Compound; Symmetry; System; Theory; Remark; Result; observed
SnSiO4; C2221; neutral Si vacancy, 24-atom cell; HSE06@PBE; -; "calculated largest eigenvalue gap in the neighborhood of the Fermi level 2.900 eV; calculated energy gap between occupied and unoccupied states 2.900 eV; net spin magnetization integrated over the cell 4 μB; maximum site-projected spin moment 0.640 μB"; -
greenockite (CdS); -; (10-10) slab, 14.6-Å-thick slab; PBE; -; electron affinity χ 4.59 eV; CdS (P63mc): electron affinity 4.8 eV (single crystal, photoemission)
Zr2S2SeTe; Pm; sheet, 1 layer; WC; doubtful; electronic density of states near the Fermi level (within about 0.2 eV) 0.137 states/eV per atom; -
NbPS; Immm; neutral S-on-P antisite, 30-atom cell; PBEsol; doubtful; electronic density of states near the Fermi level (within about 0.4 eV) 0.537 states/eV per atom; -
RuRh; R-3m; (11-20) surface, 5.3 Å film; PET-OMat-S (machine-learned potential); -; E_surf 2.62 J m-2; -
cubic ordered AlSb0.75As0.25; P-43m, no. 215; -; GW (G0W0@PBE); -; calculated band gap Eg 1.30 eV; -
tetragonal O6Pb2RuTa; P4/mmm, no. 123; -; PBEsol; -; atomic volume 12.7 Å3/atom; -
hexagonal BiN2STa; P-6m2, no. 187; -; r²SCAN; -; electronic density of states near the Fermi level (within about 0.4 eV) 0.124 states/eV per atom; -
cubic perovskite BaO3Ti; -; -; PBEsol; -; atomic volume 12.5 Å3/atom; volume 12.86 Å³/atom (diffraction)
hexagonal BGaSiTi6; P-6, no. 174; -; PBEsol; -; mixing energy relative to Ti6BSi2 and Ti6BGa2 in the P-62m structure 0.238 meV per atom; -
ZnSnSb2; I-42d; (110) surface, 8.8 Å film; SCAN; doubtful: the gap is so narrow that the bands may be crossed or inverted; calculated smallest direct gap 0.611 eV; bulk ZnSnSb2 (chalcopyrite, I-42d): band gap 0.4 eV
monoclinic NbO4Y; P2/c, no. 13; -; PBE; doubtful: it includes the strain energy of another functional's geometry; ΔHf -3.20 eV atom⁻¹; -